PBE+D4 gives InAg3Se2 [Pmmm] (remark: doubtful: it includes the strain energy of another functional's geometry) a formation enthalpy of 0.25 eV per atom.

PBE+D3(BJ) gives CsRbPb2I6 [P4/mmm, tetragonal] (remark: doubtful: it includes the strain energy of another functional's geometry) a formation enthalpy of -1.23 eV per atom.

PBEsol gives CaZn3S3Se [P3m1] a formation enthalpy of -0.99 eV per atom.

MS2 gives PtCu2Al3 [Fmm2, orthorhombic] (remark: doubtful: it includes the strain energy of another functional's geometry) a formation enthalpy of -0.33 eV per atom.

PBEsol gives LaGaSb2 [C222_1, orthorhombic] a formation enthalpy of -0.72 eV per atom.

MACE-MPA-0 (machine-learned potential) predicts that AlNbO4 [P-4m2, tetragonal] has a formation enthalpy of -2.71 eV per atom.

PET-MAD-S 1.6 (machine-learned potential) gives HfTiZr2S8 [C222, orthorhombic] a formation enthalpy of -1.62 eV per atom.

PET-OMAD-S (machine-learned potential) predicts that ZrSi3Ge4 [Pmm2] has a formation enthalpy of 0.19 eV per atom.

PBE gives Ge3Si3N8 [Imm2] a formation enthalpy of -0.37 eV per atom.

LDA predicts that 2H-WSe2 has a formation enthalpy of -0.53 eV per atom. Measurements on it find a formation enthalpy of -185.3 kJ/mol (298 K).

SevenNet-l3i5 (machine-learned potential) gives Pb2HfSnO6 [I4mm, tetragonal] a formation enthalpy of -1.98 eV per atom.

rSCAN gives PbSnBi2 [P-6m2, hexagonal] (remark: doubtful: it includes the strain energy of another functional's geometry) a formation enthalpy of 0.17 eV per atom.

PBEsol gives Sr2SnZrO6 [Fm-3m, cubic] a formation enthalpy of -2.84 eV per atom.

PET-OMAD-S (machine-learned potential) predicts that TiPd2Ag [Fm-3m, cubic] has a formation enthalpy of -0.37 eV per atom.

MACE-MPA-0 (machine-learned potential) gives Pt4Na7Sb [R3, rhombohedral] a formation enthalpy of -0.09 eV per atom.

TPSS predicts that MoWS3Se [P3m1] (remark: doubtful: it includes the strain energy of another functional's geometry) has a formation enthalpy of -0.76 eV per atom.